DFT results

TiZrO₄ (P2₁/c) by DFT-r2SCAN (remark: doubtful: it includes the strain energy of another functional's geometry) => formation energy per atom -3.51 eV atom⁻¹; vs expt.: TiZrO4 (Pbcn): formation enthalpy -2024.1 kJ/mol (298 K)
tantalum pentoxide, (010) surface slab, t ≈ 13 Å, outermost O atoms replaced with Se by DFT-PBE => workfunction 4.33 eV
Mo₄S₃Se₅ (P3m1), neutral missing S atom (V_S) (site 3 of 3), simulation box of 36 atoms by DFT (LDA) => calculated largest energy gap near the Fermi level 0.233 eV, calculated highest occupied to lowest unoccupied eigenvalue gap 0.000 eV
Cd₃Hg₂STe₄ (Cm) by Stillinger-Weber (force field) => transverse wave speed c_T in a polycrystalline solid 1.690 km s⁻¹, θ_D from elastic constants 177.8 K
MoSSe (P-6m2), neutral missing Se atom (V_Se), relative to the pure elements, supercell of 24 atoms by optB86b-vdW (remark: doubtful: it includes the strain energy of another functional's geometry) => energy of formation 2.76 eV
sodium bismuth titanate (R3), neutral Bi-on-Ti antisite (Bi_Ti) (6-fold site), relative to the pure elements, supercell of 40 atoms by DFT-r2SCAN => energy of formation 8.22 eV
Na5SrCaP3 (I-4m2), (100) surface, 9.9 Å film by rSCAN => calculated minimum direct band gap 0.458 eV
MgZn2O3 (P3m1), In substituting for Mg (site 1 of 2), 1 in 6 by DFT-r2SCAN (remark: doubtful: it includes the strain energy of another functional's geometry) => substitution energy E_sub 3.78 eV
NbWO₄ (Cmmm), (010) slab, film thickness 10.7 Å by DFT-PBE => avg. NN distance r_NN 1.976 Å, distance between the top and bottom atomic planes of the slab 10.00 Å, shortest nearest-neighbor distance 1.900 Å
indium bismuthide, (110) surface slab, approximately 10 Å thick by DFT-r2SCAN => VBM depth below vacuum 4.31 eV
dhcp palladium (P6₃/mmc) by PET-MAD-S 1.6 (machine-learned potential) => mean atomic volume 14.9 Å³/atom; vs expt.: Pd (Fm-3m): volume 14.71 Å³/atom (diffraction)
Si₄Ge₃Sn (Pm) by DFT-r2SCAN => mean atomic volume 22.8 Å³/atom
Cu₂CdTiS₄ (I-42m), (100) slab, film thickness 13.6 Å by HSE06+D3(BJ) => calculated minimum direct band gap 1.521 eV
InGa2P2As (Imm2) by DFT-PBE => polycrystalline longitudinal elastic wave velocity v_l 5.059 km s⁻¹, transverse wave speed c_T in a polycrystalline solid 2.939 km s⁻¹, θ_D from elastic constants 339.0 K
alpha-Al2O3 (R-3c), (0001) surface, 8.7 Å film by rigid-ion Morse (force field) => surface energy 2.74 J m⁻²; vs expt.: Al2O3 (R-3c): mean surface energy 1 J/m² (from equilibrium with liquid nickel, sessile drop)
InGa2Sb3 (I-4m2), (100) surface, 4.4 Å film by DFT (LDA) => EA 4.24 eV
Ta2WTiSi4 (Pmm2), Sc substituting for Ta (next to 6 Si, 2 Ta and 4 W), 1 in 8 by PET-OMat-S (machine-learned potential) => substitution energy E_sub -0.17 eV
MnFeNi₂ (P4/mmm) by DFT-PBE (remark: doubtful) => length of lattice vector a 3.575 Å, unit cell dimension c 3.573 Å
rock-salt ScN (Fm-3m), (001) surface, 15.8 Å film by LAK => VBM depth below vacuum 3.85 eV
TaVC2 (P4/mmm) by PET-OMAD-S (machine-learned potential) => mean atomic volume 10.0 Å³/atom
KRbAl₂Ge₂O₈ (P3) by MACE-MPA-0 (machine-learned potential) => highest zone-center phonon frequency of the computed cell 963.8 cm⁻¹
Ti₃Mo₃Co₇ (R3m) by EAM (force field) => Hill-averaged shear modulus G_H 63.16 GPa, Young's modulus (Voigt–Reuss–Hill average) 167.4 GPa, stiffness matrix element C11 272.4 GPa, stiffness matrix element C12 123.8 GPa, stiffness matrix element C13 100.3 GPa, stiffness matrix element C33 250.6 GPa
Li2TaNbO6 (R3), neutral Li-on-Nb antisite, 40-atom cell by DFT-PBE => cell spin magnetic moment 4 μB, largest on-site spin moment 0.720 μB
AuBeSb (Cmc2₁), Hg incorporated on the Au sublattice (Hg_Au), 1/8 substitution by DFT-PBEsol => length of lattice vector a 4.333 Å, b-axis length 7.516 Å, unit cell dimension c 7.300 Å, average nearest-neighbor distance at the 6-coordinate dopant site 2.757 Å, volume change per atom 1.087 %
VSi₃C₄ (P3m1), (11-20) slab, film thickness 4.7 Å by DFT-PBE => density of states N(E) averaged over approximately E_F ± 0.2 eV 0.305 states/eV per atom, largest on-site spin moment 0.000 μB
PdNiSi₂ (P2₁/m) by DFT-PBE => density of states N(E) averaged over approximately E_F ± 0.2 eV 0.327 states/eV per atom, Hill-averaged shear modulus G_H 65.97 GPa, Young's modulus (Voigt–Reuss–Hill average) 173.8 GPa
In3Al2PAs4 (Cm) by PBEsol+D3(BJ) (remark: doubtful: it includes the strain energy of another functional's geometry) => formation energy per atom -0.21 eV atom⁻¹
In₃Ga₃As₂P₃Sb (Pm) by DFT-PBE => formation energy per atom -0.23 eV atom⁻¹
Co2GaAs (P21) by DFT-PBE => formation energy per atom -0.20 eV atom⁻¹
Ti2MnCo (P4/mmm), (110) surface, 4.2 Å film by DFT-PBE => workfunction 4.06 eV
dinickel germanide (P6₃/mmc), In incorporated on the Ge sublattice (In_Ge), 1/12 substitution by SevenNet-0 (machine-learned potential) => substitution energy E_sub 0.63 eV
GaAlB₄N₆ (Cm), Pb incorporated on the Al sublattice (Pb_Al), 1/6 substitution by DFT-HSE06 => calculated largest energy gap near the Fermi level 2.201 eV, calculated highest occupied to lowest unoccupied eigenvalue gap 1.210 eV, cell spin magnetic moment 1 μB, largest on-site spin moment 0.215 μB